Calculated properties

gold(II) sulfate [#82] / r²SCAN (remark: without LO-TO splitting) / top optical phonon 1024 cm-1
C5P4 [R3c], at 1 GPa / HSE06+D3(BJ) (remark: without LO-TO splitting) / top optical phonon 1605 cm-1
RuGe (ruthenium germanide) [#221] / LDA (remark: without LO-TO splitting) / top optical phonon 171 cm-1
ZnRuGa intermetallic [#63] / HSE06 (remark: without LO-TO splitting) / top optical phonon 261 cm-1
BaAuSn intermetallic [#187] / HSE06 (remark: without LO-TO splitting) / top optical phonon 127 cm-1
Hf2Mo intermetallic [#139] / HSE06 (remark: without LO-TO splitting) / top optical phonon 160 cm-1
LaNi2 intermetallic [#227], on the lattice of LaRh2 / MACE-MPA-0 (machine-learned potential) (remark: without LO-TO splitting) / top optical phonon 114 cm-1
CsPdO6I [P312] / PBEsol (remark: without LO-TO splitting) / top optical phonon 647 cm-1
CsLiCu2Br4 (cesium lithium copper bromide) [#23], -1% uniaxial strain along [100] / r²SCAN (remark: without LO-TO splitting) / top optical phonon 308 cm-1
TaNbVSi6 (tantalum niobium vanadium silicide) [#3] / PET-MAD-S 1.6 (machine-learned potential) (remark: without LO-TO splitting) / top optical phonon 421 cm-1
BaSr3Hg4In4 intermetallic [#6], on the lattice of BaSr3Zn4In4 / PET-OMat-S (machine-learned potential) (remark: without LO-TO splitting) / top optical phonon 148 cm-1
Ba4N2ClI [#166] / r²SCAN (remark: without LO-TO splitting) / top optical phonon 400 cm-1
beta-cristobalite silicon dioxide [#122], +3% biaxial strain in the (110) plane / MACE-MPA-0 (machine-learned potential) (remark: without LO-TO splitting) / top optical phonon 1106 cm-1; vs experimental value: unstrained SiO2 (rutile (stishovite), P42/mnm): highest zone-centre phonon = 967 cm⁻¹ (Raman scattering)
Ga2GeS [#166] / LDA (remark: without LO-TO splitting) / top optical phonon 175 cm-1
PdNiSi2 (palladium nickel silicide) [#8] / MACE-MPA-0 (machine-learned potential) (remark: without LO-TO splitting) / top optical phonon 319 cm-1
PtNiGeSi [#25] / PBEsol (remark: without LO-TO splitting) / top optical phonon 389 cm-1
Cd3HgS3Te [#25] / r²SCAN (remark: without LO-TO splitting) / top optical phonon 270 cm-1
silver tetraiodozincate [#82] / GFN1-xTB (tight binding) (remark: without LO-TO splitting) / top optical phonon 160 cm-1
Cd3Zn2Se2Te3 [R3m], +1.5% biaxial strain in the (0001) plane / Stillinger-Weber (force field) (remark: without LO-TO splitting) / top optical phonon 289 cm-1
MgCdZnS3 (magnesium cadmium zinc sulfide) [#160], +2% uniaxial strain along [11-20], other dimensions held / PBEsol (remark: without LO-TO splitting) / top optical phonon 349 cm-1
TaVCu6Zn4 [I4/mmm], at 15 GPa / r²SCAN (remark: without LO-TO splitting) / top optical phonon 318 cm-1
nickel germanide [#129] / HSE06 (remark: without LO-TO splitting) / top optical phonon 279 cm-1
ScGaO3 (scandium gallium oxide) [#12] / SevenNet-0+D3(BJ) (machine-learned potential) (remark: without LO-TO splitting) / top optical phonon 684 cm-1
AgCu2Sn [P4mm] / PBEsol (remark: without LO-TO splitting) / top optical phonon 193 cm-1